{"formula": "Nb3Co3Cu4", "sg": "#156", "xc": "r2SCAN", "remark": "doubtful: it includes the strain energy of another functional's geometry", "formation energy per atom [eV per atom]": 0.3}
{"formula": "In3Al5PAs7", "sg": "#160", "xc": "HSE06", "calculated bandgap [eV]": 1.4}
{"formula": "Mn7Ge", "sg": "#225", "xc": "PBEsol", "remark": "doubtful", "elastic stiffness c44 [GPa]": 154.7, "largest atomic spin magnetic moment [μB]": 1.759, "ν_VRH": 0.332}
{"formula": "Na2ScBiSe2S2", "sg": "P2/m", "case": "+1.5% biaxial strain in the (001) plane", "xc": "HSE06", "calculated bandgap [eV]": 2.4}
{"formula": "Hf2SnS4Se2", "sg": "#156", "case": "2 GPa", "xc": "r²SCAN+D3(BJ)", "atomic volume [Å³/atom]": 22}
{"formula": "Sc5Sb4Se", "sg": "Immm", "xc": "PBEsol", "atomic volume [Å³/atom]": 24}
{"formula": "lithium tantalate", "sg": "#221", "xc": "PBEsol", "shear modulus (VRH average) [GPa]": 108.6, "Hill-averaged Young's modulus [GPa]": 277.6, "elastic stiffness c11 [GPa]": 478.6, "elastic stiffness c12 [GPa]": 73.73, "elastic stiffness c44 [GPa]": 69.64, "lab value": "LiTaO3 (R3c): Young's modulus = 200 GPa (approximate value); LiTaO3 (trigonal, R3c): shear modulus = 92.02 GPa (298 K, Hill average of single-crystal elastic constants)"}
{"formula": "NbW3Se7Te", "sg": "#156", "xc": "r²SCAN+D3(BJ)", "density of states within about 0.4 eV of the Fermi energy [states/eV per atom]": 0.259}
{"formula": "Co5CuAl6", "sg": "#65", "xc": "r2SCAN", "net spin moment [Bohr magnetons per atom]": 0.2}
{"formula": "Nb2TiN3", "sg": "#71", "xc": "PBEsol", "density of states within about 0.2 eV of the Fermi energy [states/eV per atom]": 0.436}
{"formula": "Sr2LuFeO6", "sg": "Fm-3m", "case": "+2% biaxial strain in the (001) plane, other dimensions held", "xc": "HSE06", "remark": "not the ground state", "calculated bandgap [eV]": 1.4}
{"formula": "TaW2Ag", "sg": "Fm-3m", "xc": "r²SCAN+SOC", "density of states within about 0.2 eV of the Fermi energy [states/eV per atom]": 0.942}
{"formula": "Pb3Sn2HgSe6", "sg": "#12", "xc": "PBEsol", "formation energy per atom [eV per atom]": -0.4}
{"formula": "NiAs-type magnesium telluride", "sg": "#194", "case": "+1.5% (0001) biaxial strain", "xc": "LDA", "atomic volume [Å³/atom]": 26, "lab value": "unstrained MgTe (P63mc): volume = 33.00 Å³/atom (diffraction)"}
{"formula": "PdAu2Fe4", "sg": "#65", "xc": "MS-B86bl", "density of states within about 0.2 eV of the Fermi energy [states/eV per atom]": 0.691, "spin polarization P close to the Fermi level [%]": -59.24, "largest atomic spin magnetic moment [μB]": 2.793}
{"formula": "CdZn2HgSe3Te", "sg": "Cm", "case": "Cm order with 50% unlike pairs", "xc": "HSE06", "atomic volume [Å³/atom]": 28}
{"formula": "MgCdSSe", "sg": "#160", "case": "+1.5% uniaxial deformation along [0001], cell otherwise fixed", "xc": "MACE-MPA-0 (machine-learned potential)", "total energy per atom referenced to zero strain [meV/atom]": 1.460, "uniaxial stress σ (positive in tension) [GPa]": 1.159}
{"formula": "Sc3Ni", "sg": "#63", "case": "biaxially strained by -4.5% in the (001) plane, cell otherwise fixed", "xc": "r2SCAN", "mean NN distance [angstrom]": 2.547, "shortest center-to-vertex distance in the Sc coordination polyhedron [angstrom]": 2.528, "longest Sc bond length in the first coordination shell [angstrom]": 2.567}
{"formula": "HfTa2Ir3Zn6", "sg": "Cmm2", "xc": "PBEsol", "lowest optical-branch frequency at the BZ center (negative for an imaginary mode) [cm^-1]": 67.22}
{"formula": "MoRuIrO6", "sg": "#164", "xc": "PBEsol", "net spin moment [Bohr magnetons per atom]": 0.2}
{"formula": "SrCoNi4", "sg": "#187", "case": "with the lattice vectors of SrPtNi4", "xc": "PBEsol+DMFT", "calculated bandgap [eV]": 0.0}
{"formula": "Sc2GaZn", "sg": "Fm-3m", "xc": "PET-OMat-S (machine-learned potential)", "atomic volume [Å³/atom]": 19}
{"formula": "SrCaY4O8", "sg": "#216", "case": "-1.6% (001) biaxial strain", "xc": "PBEsol", "atomic volume [Å³/atom]": 16}
{"formula": "Co7Pd", "sg": "#187", "case": "+1% (10-10) biaxial strain", "xc": "PBEsol", "density of states within about 0.2 eV of the Fermi energy [states/eV per atom]": 0.859, "spin polarization P close to the Fermi level [%]": -63.25, "largest atomic spin magnetic moment [μB]": 1.722, "total energy per atom referenced to zero strain [meV/atom]": 2.744, "mean in-plane normal stress in the tension-positive convention [GPa]": 4.064}